Calculated properties

- WMo2Ru (space group Fm-3m, cubic): PET-OMAD-S (machine-learned potential) longitudinal speed of sound in a polycrystal 5.420 km/s, transverse speed of sound in a polycrystal 2.475 km/s, elastic Debye temperature 336.4 K
- TiAg2Al (space group P4mm): r2SCAN energy of formation -0.15 eV/atom
- AlBP2 (space group R3m, rhombohedral), +2% uniaxial strain along [11-20]: HSE06 calculated band gap 1.09 eV
- CaCd2Sb2 (space group P-3m1, trigonal): r2SCAN density 5.822 g/cm³, mean distance to the nearest neighbour 2.959 Å, lattice constant a 4.684 Å, lattice constant c 7.634 Å, mean distance from the Cd site to its 4 nearest neighbours 2.912 Å; vs experiment: a = 4.649, c = 7.597 Å (diffraction)
- Ag2Sn (space group R-3m, rhombohedral): PBEsol density of states within about 0.2 eV of the Fermi level 0.289 states/eV per atom, Drude plasma energy (mean over directions) 7.960 eV, Drude plasma energy (in the basal plane) 8.360 eV, Drude plasma energy (along c) 7.093 eV, resistivity times mean free path, ρλ (mean over directions) 9.800 10⁻¹⁶ Ω m², resistivity times mean free path, ρλ (in the basal plane) 8.913 10⁻¹⁶ Ω m²
- cubic boron monophosphide, -1% uniaxial strain along [111]: GFN1-xTB (tight binding) energy relative to the unstrained cell 1.353 meV/atom, uniaxial stress, positive in tension -3.665 GPa
- L1₁-ordered PtCu: r2SCAN volume 13.6 Å³/atom
- InAu2Sb (space group P-6m2, hexagonal): PBE energy of formation -0.15 eV/atom
- Hf2TiN3 (space group P-3m1, trigonal): PBEsol volume 10.7 Å³/atom
- B2AlSb3 (space group I-4m2, tetragonal): PBEsol density 5.353 g/cm³, mean distance to the nearest neighbour 2.364 Å, lattice constant a 3.888 Å, lattice constant c 16.99 Å, mean distance from the B site to its 4 nearest neighbours 2.318 Å
- Ni3Si (space group Pm-3m), -0.8% uniaxial strain along [110]: PBE volume 10.7 Å³/atom
- GaScN2 (space group R-3m, rhombohedral): PET-MAD-S 1.6 (machine-learned potential) volume 10.3 Å³/atom
- Ga2AlP2As (space group Cm, monoclinic): vdW-DF mean electron mass 0.09 m_e
- Zr2CN (space group P4/mmm, tetragonal): PBEsol density of states within about 0.2 eV of the Fermi level 0.251 states/eV per atom, mean Fermi velocity 8.016 10⁵ m/s, shear modulus (Hill average) 182.9 GPa, Young's modulus (Hill average) 442.5 GPa, elastic constant C11 491.3 GPa, elastic constant C12 161.9 GPa
- white tin (elemental tin), +3% biaxial strain in the (001) plane: PBEsol density of states within about 0.2 eV of the Fermi level 0.497 states/eV per atom, mean Fermi velocity 12.68 10⁵ m/s, Drude plasma energy (mean over directions) 9.166 eV, Drude plasma energy (in the basal plane) 9.472 eV, Drude plasma energy (along c) 8.521 eV, resistivity times mean free path, ρλ (mean over directions) 8.031 10⁻¹⁶ Ω m²
- nickeline (nickel monoarsenide), at 2 GPa: PBEsol lattice constant a 3.586 Å, lattice constant c 4.926 Å, density 8.090 g/cm³, mean distance to the nearest neighbour 2.409 Å, shortest distance from As to its first shell of neighbours 2.409 Å, longest distance from As to its first shell of neighbours 2.409 Å; vs experiment: NiAs (NiAs type, P63/mmc) at ambient pressure: a = 3.61, c = 5.02 Å; NiAs (hexagonal, P63/mmc) at ambient pressure: density = 7.57 g/cm³